Calculations on Sc3GaB in Pm-3m with DFT (PBEsol) yield a total magnetic moment per atom of 0.00 Bohr magnetons per atom.

In the lab, MnNiSb (F-43m) shows a saturation moment per atom of 1.317 μB (half-Heusler, MgAgAs-type C1b, single crystal, 2 K, SQUID-VSM magnetometry). Calculations on half-Heusler MnNiSb in F-43m with r2SCAN meta-GGA yield a total magnetic moment per atom of 1.35 Bohr magnetons per atom.